rhombohedral Pt3Zn2 intermetallic (R-3m, rhombohedral) was studied in DFT-LDA (remark: doubtful: it includes the strain energy of another functional's geometry), where its enthalpy of formation equals -0.34 eV/atom. orthorhombic barium calcium zinc selenide BaCa2ZnSe4 (Cmcm, orthorhombic) was studied in GGA-PBEsol, where its enthalpy of formation equals -1.68 eV/atom. triclinic vanadium chromium molybdenum germanide V3Cr6Mo3Ge4 (P1, triclinic) was studied in GGA-PBEsol, where its enthalpy of formation equals -0.25 eV/atom. monoclinic BaPtAuBiSb (P21/m, monoclinic) was studied in MACE-MPA-0 (machine-learned potential), where its enthalpy of formation equals -0.69 eV/atom. Within r2SCAN+D3(BJ), a nanosheet of monoclinic lithium zinc chloride LiZnCl3 (C2/m, monoclinic) (number of layers: 1) is found to have an enthalpy of formation of -1.65 eV/atom. Within r²SCAN, rhombohedral gallium chromium aluminum oxide Ga2CrAlO6 (R3, rhombohedral) is found to have an enthalpy of formation of -2.46 eV/atom. Within DFT-LDA, a sheet of 1T-Ta2CS2 (P-3m1) (1 layer) (remark: doubtful: it includes the strain energy of another functional's geometry) is found to have an enthalpy of formation of -1.06 eV/atom. monoclinic zirconium sulfide ZrS3 (P21/m, monoclinic) was studied in rev-vdW-DF2, where its enthalpy of formation equals -1.42 eV/atom. As measured, it has a formation enthalpy of -619.8 kJ/mol (powder, assessed value from Chemical Thermodynamics of Zirconium). Within HSE, monoclinic PbZnCd2SSe3 (Pm, monoclinic) is found to have an enthalpy of formation of -0.65 eV/atom. tetragonal Ta4Pt intermetallic (I4/m, tetragonal) was studied in TM (remark: doubtful: it includes the strain energy of another functional's geometry), where its enthalpy of formation equals -0.25 eV/atom. Within r²SCAN, monoclinic Mg10Ag12CdPb intermetallic (C2/m, monoclinic) is found to have an enthalpy of formation of -0.17 eV/atom. tetragonal iron tungsten silicide Fe5WSi4 (P4/mmm, tetragonal) was studied in r²SCAN (remark: doubtful: it includes the strain energy of another functional's geometry), where its enthalpy of formation equals -0.18 eV/atom. monoclinic ordered HgAl0.5In3.5Sb4Te (Pm, monoclinic) was studied in GGA-PBEsol, where its enthalpy of formation equals -0.09 eV/atom. monoclinic BaPbHfZrO6 (Cm, monoclinic) was studied in GGA-PBEsol, where its enthalpy of formation equals -3.04 eV/atom. orthorhombic YRu2CP (Cmcm, orthorhombic) was studied in r2SCAN+SOC (remark: doubtful: it includes the strain energy of another functional's geometry), where its enthalpy of formation equals -0.81 eV/atom. Ta4CN3 (P-6m2) was studied in HSE (remark: doubtful: it includes the strain energy of another functional's geometry), where its enthalpy of formation equals -1.05 eV/atom. Within r²SCAN, orthorhombic ordered Rb2In0.5Ga2.5 (Imm2, orthorhombic) is found to have an enthalpy of formation of -0.21 eV/atom. tetragonal Hf4FePt intermetallic (P4/mcc, tetragonal) was studied in HSE (remark: doubtful: it includes the strain energy of another functional's geometry), where its enthalpy of formation equals -0.28 eV/atom. Within r²SCAN, trigonal RhCu3Al6 intermetallic (P3m1, trigonal) is found to have an enthalpy of formation of -0.45 eV/atom. rhombohedral SrIr2CuGa4 intermetallic (R-3m, rhombohedral) was studied in r²SCAN, where its enthalpy of formation equals -0.43 eV/atom. tetragonal zirconium bismuth oxide Zr2BiO2 (I4/mmm, tetragonal) was studied in GGA-PBEsol, where its enthalpy of formation equals -2.25 eV/atom. rhombohedral Co2Ag2Cu intermetallic (R3m, rhombohedral) was studied in GGA-PBEsol, where its enthalpy of formation equals 0.36 eV/atom. cubic ordered Ni3Si0.5Ge0.5 (Fm-3m, cubic) was studied in r2SCAN+rVV10 (remark: doubtful: it includes the strain energy of another functional's geometry), where its enthalpy of formation equals -0.36 eV/atom. tetragonal PtAg3Zn4 intermetallic (P4/mmm, tetragonal) was studied in HSE (remark: doubtful: it includes the strain energy of another functional's geometry), where its enthalpy of formation equals -0.22 eV/atom.